Simulation summary

| Crystal | Space group | Case | lab value | Method | Cell volume per atom [A^3/atom] |
|---|---|---|---|---|---|
| Al4LaY | F-43m | - | - | DFT (PBEsol) | 20.9 |
| orthorhombic LaMnSi₂ | Cmcm | - | volume = 18.86 Å³/atom (293 K, diffraction) | SOGGA | 17.8 |
| orthorhombic Ba₂Mg₂AlGa₅ | C222 | - | - | r²SCAN+D3(BJ)-ATM | 23.4 |
| trigonal CdBeZn₂S₄ | P3m1 | - | - | r²SCAN+D3(BJ) | 19.2 |
| HgIn4Sb4S | R3m | +1% uniaxial strain along [1-100] | - | HSE12 | 33.3 |
| cubic ordered Ga₀.₂₅Al₀.₇₅N | P-43m | - | - | DFT (r2SCAN) | 10.7 |
| MgAg3 | P63/mmc | - | MgAg3 (Pm-3m): volume = 17.34 Å³/atom (diffraction) | EAM (force field) | 18.3 |
| trigonal CaBi₂O₆ | P-31m | ε_biax = -1% in the (0001) plane | - | DFT (PBEsol) | 14.6 |